First-principles data

[MACE-MPA-0 (machine-learned potential)] CaMgCuO3 (Imm2): lowest zone-centre optic mode frequency (negative when imaginary) = -190.9 cm-1
[MACE-MPA-0 (machine-learned potential)] GaSe, sheet, +1.6% biaxial strain in its plane: lowest zone-centre optic mode frequency (negative when imaginary) = 54.76 cm-1
[DFT-PBEsol] monoclinic HfTiV2N4 (P2/m, #10), +1% (001) biaxial strain: volume = 10 Å^3/atom
[r2SCAN+rVV10] MoReTe4 (P-6m2): D(EF) = 0.363 states/eV per atom, spin polarisation near the Fermi level = 81.29 %, largest on-site spin moment = 1.025 μB
[SevenNet-l3i5 (machine-learned potential)] monoclinic In4GaSb5 (Cm, #8), -1.2% (001) biaxial strain: total energy per atom referenced to zero strain = 1.604 meV/atom, mean biaxial stress (tension positive) = -0.609 GPa
[SevenNet-l3i5 (machine-learned potential)] orthorhombic TiZrO4 (Cmmm, #65), same cell size and shape as HfZrO4: lowest zone-centre optic mode frequency (negative when imaginary) = -301.0 cm-1
[DFT-PBEsol] HgBa2Ca2Zn3O8 (P4/mmm), -0.8% uniaxial strain along [100]: c = 15.33 Å, crystal density = 6.114 g cm⁻³, mean nearest-neighbour (NN) spacing = 2.131 Å, minimum first-shell coordination distance d_min of Hg = 2.001 Å, distance from mercury to the furthest atom in its first coordination sphere = 2.001 Å, strain averaged over the two transverse directions = 0.290 %
[PBE+U] triclinic LiV8O13 (P1, #1): volume = 12 Å^3/atom
[MACE-MPA-0 (machine-learned potential)] matlockite-type PbFI: volume = 29 Å^3/atom [measured: volume = 26.33 Å³/atom (293 K, diffraction)]
[PBE+D3(BJ)] orthorhombic SeO2 (Pmc2_1, #26), +2% (001) biaxial strain, out-of-plane dimension fixed: me* = 0.97 m_e
[GW (G0W0@PBE)] hexagonal Al2SeS (P-6m2, #187): calculated direct band gap = 3.281 eV
[DFT-r2SCAN] tetragonal LaC2: volume = 17 Å^3/atom [measured: volume = 16.95 Å³/atom (diffraction)]
[DFT-PBEsol] monoclinic MgCdCo4O6 (Cm, #8) (remark: not the ground state): calculated bandgap energy = 0.0 eV
[DFT-PBEsol] orthorhombic WTi3Si4 (Pmm2, #25), under an applied pressure of 4 GPa: average DOS within approximately ±0.2 eV of the Fermi level = 0.478 states/eV per atom
[DFT-PBE] orthorhombic TaW2 (Fmmm, #69), under uniaxial strain of -0.75% in the [010] direction: distance from tantalum to the furthest atom in its first coordination sphere = 2.816 Å, strain averaged over the two transverse directions = 0.250 %
[DFT-PBEsol] monoclinic CdZnMo2O8 (P2, #3), +0.8% (100) biaxial strain (remark: doubtful): directional harmonic mean hole mass ⟨1/mh*⟩⁻¹ = 1.109 m_e